PET-MAD-S 1.6 (machine-learned potential) gives monoclinic Mg4 O5 Zn1 (space group No. 12) a VRH shear modulus G of 120.4 GPa, a Young's modulus (Voigt–Reuss–Hill average) of 289.5 GPa, a Hill-averaged Poisson ratio of 0.202, an aggregate compressional wave velocity VP of 8.657 km s⁻¹, a vt (polycrystal) of 5.288 km s⁻¹ and a θD from the mean sound velocity of 825.0 K.
MACE-MPA-0 (machine-learned potential) predicts that monoclinic Al7 In1 N5 P3 (space group No. 6) has a VRH shear modulus G of 53.97 GPa, a Young's modulus (Voigt–Reuss–Hill average) of 142.2 GPa, a Hill-averaged Poisson ratio of 0.317, an estimated Vickers hardness (empirical correlation) of 8.150 GPa, an aggregate compressional wave velocity VP of 7.759 km s⁻¹ and a vt (polycrystal) of 4.017 km s⁻¹.
Stillinger-Weber (force field) gives rhombohedral Cd2 Hg2 S1 Te3 (space group No. 160) a VRH shear modulus G of 19.12 GPa, a Young's modulus (Voigt–Reuss–Hill average) of 50.55 GPa, a single-crystal elastic constant C11 of 76.07 GPa, a single-crystal elastic constant C12 of 35.70 GPa, a single-crystal elastic constant C13 of 31.31 GPa and a single-crystal elastic constant C33 of 77.05 GPa.
PET-OMAD-S (machine-learned potential) gives monoclinic C2 Si1 Ti1 (space group No. 8) a VRH shear modulus G of 69.37 GPa, a Young's modulus (Voigt–Reuss–Hill average) of 184.8 GPa, a Hill-averaged Poisson ratio of 0.332, an aggregate compressional wave velocity VP of 8.800 km s⁻¹, a vt (polycrystal) of 4.412 km s⁻¹ and a θD from the mean sound velocity of 650.0 K.
SevenNet-l3i5 (machine-learned potential) predicts that Tl2PdHgBr6 (space group C2/m) has a VRH shear modulus G of 2.30 GPa, a Young's modulus (Voigt–Reuss–Hill average) of 6.16 GPa, a Hill-averaged Poisson ratio of 0.337, an aggregate compressional wave velocity VP of 1.326 km s⁻¹, a vt (polycrystal) of 0.658 km s⁻¹ and a θD from the mean sound velocity of 65.79 K.
GGA-PBEsol gives B6P2AsSb3 (space group P3m1) a VRH shear modulus G of 101.7 GPa, a Young's modulus (Voigt–Reuss–Hill average) of 240.1 GPa, a single-crystal elastic constant C11 of 264.5 GPa, a single-crystal elastic constant C12 of 69.56 GPa, a single-crystal elastic constant C13 of 30.54 GPa and a single-crystal elastic constant C33 of 340.1 GPa.
GGA-PBEsol gives LiTiRhPb (space group F-43m) a VRH shear modulus G of 48.63 GPa, a Young's modulus (Voigt–Reuss–Hill average) of 129.6 GPa, a single-crystal elastic constant C11 of 170.4 GPa, a single-crystal elastic constant C12 of 108.6 GPa and a single-crystal elastic constant C44 of 65.92 GPa.
PET-MAD-S 1.6 (machine-learned potential) gives tetragonal Ba1 Si1 Zn3 (space group No. 107) a VRH shear modulus G of 30.91 GPa, a Young's modulus (Voigt–Reuss–Hill average) of 78.08 GPa, a single-crystal elastic constant C11 of 95.70 GPa, a single-crystal elastic constant C12 of 25.60 GPa, a single-crystal elastic constant C13 of 44.20 GPa and a single-crystal elastic constant C33 of 74.88 GPa.
GGA-PBEsol predicts that orthorhombic Hg4 S3 Se1 (space group No. 31) has a VRH shear modulus G of 15.04 GPa, a Young's modulus (Voigt–Reuss–Hill average) of 41.50 GPa, a Hill-averaged Poisson ratio of 0.380, an aggregate compressional wave velocity VP of 3.163 km s⁻¹, a vt (polycrystal) of 1.394 km s⁻¹ and a θD from the mean sound velocity of 157.7 K.
PET-OMAD-S (machine-learned potential) gives monoclinic Al4 Ti3 W1 (space group No. 12) a VRH shear modulus G of 62.21 GPa, a Young's modulus (Voigt–Reuss–Hill average) of 161.2 GPa, a Hill-averaged Poisson ratio of 0.295, an aggregate compressional wave velocity VP of 6.047 km s⁻¹, a vt (polycrystal) of 3.259 km s⁻¹ and a θD from the mean sound velocity of 435.1 K.
PET-OMAD-S (machine-learned potential) gives orthorhombic C4 Si3 Ti1 (space group No. 38) a VRH shear modulus G of 105.6 GPa, a Young's modulus (Voigt–Reuss–Hill average) of 268.1 GPa, a Hill-averaged Poisson ratio of 0.270, an aggregate compressional wave velocity VP of 9.937 km s⁻¹, a vt (polycrystal) of 5.580 km s⁻¹ and a θD from the mean sound velocity of 830.5 K.
PET-MAD-S 1.6 (machine-learned potential) predicts that tetragonal Ga1 In5 Sb6 (space group No. 115) has a VRH shear modulus G of 22.79 GPa, a Young's modulus (Voigt–Reuss–Hill average) of 58.30 GPa, a single-crystal elastic constant C11 of 78.84 GPa, a single-crystal elastic constant C12 of 18.38 GPa, a single-crystal elastic constant C13 of 34.37 GPa and a single-crystal elastic constant C33 of 63.61 GPa.
MACE-MPA-0 (machine-learned potential) gives Rh4Sn7Pb (space group P-43m) a VRH shear modulus G of 24.68 GPa, a Young's modulus (Voigt–Reuss–Hill average) of 67.14 GPa, a largest normal-mode wavenumber at the simulation cell's Brillouin-zone center of 159.0 1/cm, an enthalpy of mixing ΔH_mix from the Fm3̄m end members RhSn₂ and RhPb₂ of 8.421 meV/atom, a Hill-averaged Poisson ratio of 0.360 and an aggregate compressional wave velocity VP of 3.529 km s⁻¹.
EAM (force field) gives tetragonal Al1 Co2 Cu1 Pt2 (space group No. 99) (remark: doubtful: it relaxed to a cell whose proportions differ from the given one's by over 8%) a VRH shear modulus G of 52.52 GPa, a Young's modulus (Voigt–Reuss–Hill average) of 141.1 GPa, a single-crystal elastic constant C11 of 236.7 GPa, a single-crystal elastic constant C12 of 87.78 GPa, a single-crystal elastic constant C13 of 129.8 GPa and a single-crystal elastic constant C33 of 184.4 GPa.
GGA-PBEsol gives tetragonal N5 Sc3 Y2 (space group No. 139) a VRH shear modulus G of 142.6 GPa, a Young's modulus (Voigt–Reuss–Hill average) of 341.7 GPa, a single-crystal elastic constant C11 of 377.7 GPa, a single-crystal elastic constant C12 of 92.39 GPa, a single-crystal elastic constant C13 of 92.73 GPa and a single-crystal elastic constant C33 of 385.8 GPa.
MACE-MPA-0 (machine-learned potential) predicts that Sn2GeSi (space group P-4m2) has a VRH shear modulus G of 23.58 GPa, a Young's modulus (Voigt–Reuss–Hill average) of 62.81 GPa, a single-crystal elastic constant C11 of 97.87 GPa, a single-crystal elastic constant C12 of 38.21 GPa, a single-crystal elastic constant C13 of 51.07 GPa and a single-crystal elastic constant C33 of 83.30 GPa.
MACE-MPA-0 (machine-learned potential) predicts that Cu2SnSTeSe (space group P21) has a VRH shear modulus G of 16.33 GPa, a Young's modulus (Voigt–Reuss–Hill average) of 43.97 GPa, a largest normal-mode wavenumber at the simulation cell's Brillouin-zone center of 264.2 1/cm, an enthalpy of mixing ΔH_mix from the Cmc21 end members Cu₂SnSSe₂ and Cu₂SnSTe₂ of 3.027 meV/atom, a Hill-averaged Poisson ratio of 0.347 and an aggregate compressional wave velocity VP of 3.562 km s⁻¹.
GGA-PBEsol predicts that rhombohedral Hg5 Se1 Te4 (space group No. 160) has a VRH shear modulus G of 13.82 GPa, a Young's modulus (Voigt–Reuss–Hill average) of 37.46 GPa, a single-crystal elastic constant C11 of 66.29 GPa, a single-crystal elastic constant C12 of 33.97 GPa, a single-crystal elastic constant C13 of 29.37 GPa and a single-crystal elastic constant C33 of 71.15 GPa.
PET-OMat-S+D3(BJ) (machine-learned potential) gives monoclinic Br3 Cl4 I1 (space group No. 6) a VRH shear modulus G of 4.69 GPa, a Young's modulus (Voigt–Reuss–Hill average) of 12.20 GPa, a largest normal-mode wavenumber at the simulation cell's Brillouin-zone center of 327.1 1/cm, an enthalpy of mixing ΔH_mix from the Cm end members ICl and BrCl of 7.954 meV/atom and a Hill-averaged Poisson ratio of 0.300.
PET-OMat-S (machine-learned potential) gives rhombohedral In1 S1 Sc2 (space group No. 166) a VRH shear modulus G of 35.67 GPa, a Young's modulus (Voigt–Reuss–Hill average) of 91.89 GPa, a single-crystal elastic constant C11 of 120.9 GPa, a single-crystal elastic constant C12 of 34.77 GPa, a single-crystal elastic constant C13 of 57.68 GPa and a single-crystal elastic constant C33 of 109.5 GPa.
PET-OMat-S (machine-learned potential) gives tetragonal Ag4 S4 Ti1 (space group No. 121) a VRH shear modulus G of 15.66 GPa, a Young's modulus (Voigt–Reuss–Hill average) of 42.03 GPa, a single-crystal elastic constant C11 of 75.42 GPa, a single-crystal elastic constant C12 of 37.13 GPa, a single-crystal elastic constant C13 of 32.48 GPa and a single-crystal elastic constant C33 of 52.09 GPa.
PET-OMat-S (machine-learned potential) predicts that tetragonal In1 Ni3 (space group No. 139) has a VRH shear modulus G of 52.54 GPa, a Young's modulus (Voigt–Reuss–Hill average) of 141.7 GPa, a single-crystal elastic constant C11 of 204.8 GPa, a single-crystal elastic constant C12 of 119.9 GPa, a single-crystal elastic constant C13 of 141.8 GPa and a single-crystal elastic constant C33 of 187.3 GPa.
GGA-PBEsol predicts that tetragonal Ga1 In2 Sb3 (space group No. 119) has a VRH shear modulus G of 22.89 GPa, a Young's modulus (Voigt–Reuss–Hill average) of 58.74 GPa, a single-crystal elastic constant C11 of 79.04 GPa, a single-crystal elastic constant C12 of 21.21 GPa, a single-crystal elastic constant C13 of 34.76 GPa and a single-crystal elastic constant C33 of 66.83 GPa.
PET-OMAD-S (machine-learned potential) predicts that beta-cristobalite SiO₂ (space group No. 122) has a VRH shear modulus G of 29.60 GPa, a Young's modulus (Voigt–Reuss–Hill average) of 61.65 GPa, a ΔE relative to P41212 of -2.70 meV/atom, a Hill-averaged Poisson ratio of 0.042, an aggregate compressional wave velocity VP of 5.331 km s⁻¹ and a vt (polycrystal) of 3.687 km s⁻¹. When SiO2 (P3121) is measured, the shear modulus is 44.3 GPa (295 K, Voigt-Reuss-Hill average of measured elastic constants). When SiO2 (amorphous) is measured, the longitudinal speed of sound is 5968 m/s, or 5.968 km/s (293 K, fused silica) and the transverse speed of sound is 3.76 km/s. When SiO2 (amorphous, fused quartz) is measured, the Young's modulus is 73 GPa. When SiO2 (amorphous, vitreous) is measured, the Poisson's ratio is 0.17 (298 K).
PET-OMat-S+D3(BJ) (machine-learned potential) gives Zr3S2Se4 (space group R3) a VRH shear modulus G of 27.69 GPa, a Young's modulus (Voigt–Reuss–Hill average) of 67.61 GPa, a single-crystal elastic constant C11 of 116.8 GPa, a single-crystal elastic constant C12 of 25.65 GPa, a single-crystal elastic constant C13 of 12.88 GPa and a single-crystal elastic constant C33 of 54.83 GPa.
GGA-PBEsol predicts that orthorhombic Au2 Mg1 Se4 Si1 (space group No. 31) has a VRH shear modulus G of 12.57 GPa, a Young's modulus (Voigt–Reuss–Hill average) of 33.55 GPa, a Hill-averaged Poisson ratio of 0.334, an aggregate compressional wave velocity VP of 2.757 km s⁻¹ and a vt (polycrystal) of 1.377 km s⁻¹.
GGA-PBEsol gives trigonal Hg1 S3 Te1 Zn3 (space group No. 156) a VRH shear modulus G of 23.47 GPa, a Young's modulus (Voigt–Reuss–Hill average) of 62.63 GPa, a single-crystal elastic constant C11 of 92.10 GPa, a single-crystal elastic constant C12 of 48.40 GPa, a single-crystal elastic constant C13 of 41.66 GPa and a single-crystal elastic constant C33 of 121.7 GPa.
PET-OMAD-S (machine-learned potential) predicts that orthorhombic C1 Si1 (space group No. 58) has a VRH shear modulus G of 152.3 GPa, a Young's modulus (Voigt–Reuss–Hill average) of 362.8 GPa, a Hill-averaged Poisson ratio of 0.191, an estimated Vickers hardness (empirical correlation) of 23.00 GPa, an aggregate compressional wave velocity VP of 11.36 km s⁻¹ and a vt (polycrystal) of 7.024 km s⁻¹. Experimentally, C1 Si1 (6H, P63mc) has a Young's modulus of 450 GPa (approximate value). Experimentally, C1 Si1 (phase not stated) has a shear modulus of 190 GPa (ceramic), a Knoop hardness of 2500 kgf/mm² (100 g load, average), a longitudinal speed of sound of 11400 m/s (ceramic, sintered, high density plate, ultrasound) and a transverse speed of sound of 7700 m/s (ceramic, hot-pressed). Experimentally, C1 Si1 (α, P63mc) has a Poisson's ratio of 0.16 (ceramic, 1% voids, 3.177 g/cm3).
GGA-PBEsol predicts that Cd3In2O6 (space group R3m) has a VRH shear modulus G of 24.83 GPa, a Young's modulus (Voigt–Reuss–Hill average) of 69.91 GPa, a single-crystal elastic constant C11 of 166.7 GPa, a single-crystal elastic constant C12 of 125.0 GPa, a single-crystal elastic constant C13 of 92.83 GPa and a single-crystal elastic constant C33 of 182.6 GPa.
GGA-PBEsol predicts that trigonal In3 P2 Sb1 (space group No. 156) has a VRH shear modulus G of 25.10 GPa, a Young's modulus (Voigt–Reuss–Hill average) of 65.49 GPa, a single-crystal elastic constant C11 of 92.65 GPa, a single-crystal elastic constant C12 of 40.29 GPa, a single-crystal elastic constant C13 of 32.45 GPa and a single-crystal elastic constant C33 of 106.7 GPa.
PET-MAD-S 1.6 (machine-learned potential) gives trigonal Ga1 O1 P1 Sr1 (space group No. 156) a VRH shear modulus G of 43.93 GPa, a Young's modulus (Voigt–Reuss–Hill average) of 110.6 GPa, a single-crystal elastic constant C11 of 150.3 GPa, a single-crystal elastic constant C12 of 48.95 GPa, a single-crystal elastic constant C13 of 43.78 GPa and a single-crystal elastic constant C33 of 120.7 GPa.
MACE-MPA-0+D3(BJ) (machine-learned potential) gives Ge2Bi2Te3Se3 (space group Cm) a VRH shear modulus G of 12.92 GPa, a Young's modulus (Voigt–Reuss–Hill average) of 33.24 GPa, a largest normal-mode wavenumber at the simulation cell's Brillouin-zone center of 274.9 1/cm, an enthalpy of mixing ΔH_mix from the P3̄1m end members GeBiTe₃ and GeBiSe₃ of 11.35 meV/atom and a Hill-averaged Poisson ratio of 0.286.